Computed values

- Pt4Si4TiZr3 [Pm]: PET-MAD-S 1.6 (machine-learned potential) (remark: without LO-TO splitting) highest Γ-point phonon frequency 388 cm^-1
- Na2Zn2SiSe [P4mm]: PET-OMAD-S (machine-learned potential) (remark: without LO-TO splitting) highest Γ-point phonon frequency 292 cm^-1
- GaGeHSr [P3m1], -1% biaxial strain parallel to (10-10): DFT (PBEsol) (remark: without LO-TO splitting) highest Γ-point phonon frequency 1106 cm^-1
- lithium oxychloride [Pm-3m]: DFT (PBEsol) (remark: without LO-TO splitting) highest Γ-point phonon frequency 567 cm^-1
- FeMn [P4/mmm]: DFT (PBEsol) (remark: doubtful; without LO-TO splitting) highest Γ-point phonon frequency 170 cm^-1
- In2TeSe, sheet, +2% uniaxial strain in its plane, at right angles to a shortest lattice vector: PW91 (remark: without LO-TO splitting) highest Γ-point phonon frequency 207 cm^-1
- rutile-type zirconium dioxide: rigid-ion Morse (force field) (remark: without LO-TO splitting) highest Γ-point phonon frequency 929 cm^-1 [measured: ZrO2 (monoclinic, P21/c): highest zone-centre phonon = 753 cm⁻¹ (powder, Raman spectroscopy)]
- CsK4 [C2/m]: r2SCAN meta-GGA (remark: without LO-TO splitting) highest Γ-point phonon frequency 70 cm^-1
- Hg3S2Se [P-3m1], same cell size and shape as Pb3S2Se: DFT (PBEsol) (remark: without LO-TO splitting) highest Γ-point phonon frequency 115 cm^-1
- CdHgSe2 [P3m1], at a pressure of 2 GPa: DFT (PBE) (remark: without LO-TO splitting) highest Γ-point phonon frequency 182 cm^-1
- Al3AsGa3P5 [P3m1]: PET-OMat-S+D3(BJ) (machine-learned potential) (remark: without LO-TO splitting) highest Γ-point phonon frequency 467 cm^-1
- rutile titanium dioxide [P42/mnm], uniaxial [100] strain of +1%: DFT (PBEsol) (remark: without LO-TO splitting) highest Γ-point phonon frequency 790 cm^-1 [measured: unstrained TiO2 (rutile, P42/mnm): highest zone-centre phonon = 826 cm⁻¹ (Raman-active B2g mode)]
- As2Hf2S [P-3m1]: DFT (PBEsol) (remark: without LO-TO splitting) highest Γ-point phonon frequency 290 cm^-1
- InSn [P63/mmc]: r2SCAN meta-GGA (remark: without LO-TO splitting) highest Γ-point phonon frequency 123 cm^-1
- AsGa2N [P-4m2], strained +2.25% in shear between [100] and [001]: PET-OMAD-S (machine-learned potential) (remark: without LO-TO splitting) highest Γ-point phonon frequency 471 cm^-1
- BO4V [Cmmm]: rev-vdW-DF2 (remark: without LO-TO splitting) highest Γ-point phonon frequency 902 cm^-1
- Si8Ta3Zr5 [Pmm2]: PET-OMat-S (machine-learned potential) (remark: without LO-TO splitting) highest Γ-point phonon frequency 366 cm^-1
- BaCaO6Sn2 [Pmm2]: SevenNet-l3i5 (machine-learned potential) (remark: without LO-TO splitting) highest Γ-point phonon frequency 715 cm^-1
- CsF6LiNi [F-43m]: MACE-MPA-0 (machine-learned potential) (remark: without LO-TO splitting) highest Γ-point phonon frequency 534 cm^-1
- TiNiSi2 [P4/mmm]: PET-OMat-S (machine-learned potential) (remark: without LO-TO splitting) highest Γ-point phonon frequency 392 cm^-1
- MoSeTe, two-dimensional crystal, uniaxially strained in-plane by +1.5%, normal to a shortest lattice vector, remaining dimensions unchanged: Stillinger-Weber (force field) (remark: without LO-TO splitting) highest Γ-point phonon frequency 379 cm^-1
- TaSbSe5 [Pm]: MACE-MPA-0 (machine-learned potential) (remark: without LO-TO splitting) highest Γ-point phonon frequency 267 cm^-1
- CaCoF4 [Cmmm]: PET-OMat-S (machine-learned potential) (remark: without LO-TO splitting) highest Γ-point phonon frequency 455 cm^-1
- TaW2Ge3Si3 [I4mm]: PET-OMat-S (machine-learned potential) (remark: without LO-TO splitting) highest Γ-point phonon frequency 394 cm^-1
- CdHgS2 [P4/mmm], same cell size and shape as MgHgS2: PET-MAD-S 1.6 (machine-learned potential) (remark: without LO-TO splitting) highest Γ-point phonon frequency 284 cm^-1
- Ga2SeTe [P63mc], +3% biaxial strain parallel to (0001): PET-MAD-S 1.6+D3(BJ) (machine-learned potential) (remark: without LO-TO splitting) highest Γ-point phonon frequency 288 cm^-1
- titanium orthosilicate [Cmmm]: MACE-MPA-0 (machine-learned potential) (remark: without LO-TO splitting) highest Γ-point phonon frequency 833 cm^-1
- pyrite-type cadmium peroxide: DFT (PBEsol) (remark: without LO-TO splitting) highest Γ-point phonon frequency 865 cm^-1
- α-quartz silica [P3221], -1% biaxial strain parallel to (0001): DFT (PBE) (remark: without LO-TO splitting) highest Γ-point phonon frequency 1134 cm^-1 [measured: unstrained SiO2 (P3221): highest zone-centre phonon = 1157 cm⁻¹ (1.5 K, infrared reflectivity fit)]
- AlAs8B7 [Pmm2]: GFN1-xTB (tight binding) (remark: doubtful: it relaxed to a cell whose proportions differ from the given one's by over 8%; without LO-TO splitting) highest Γ-point phonon frequency 1069 cm^-1
- Cl3K2Na [P-3m1], -2.4% biaxial strain parallel to (0001): DFT (PBE) (remark: without LO-TO splitting) highest Γ-point phonon frequency 206 cm^-1
- AlCu2GaO4 [P-3m1]: DFT (PBEsol) (remark: without LO-TO splitting) highest Γ-point phonon frequency 775 cm^-1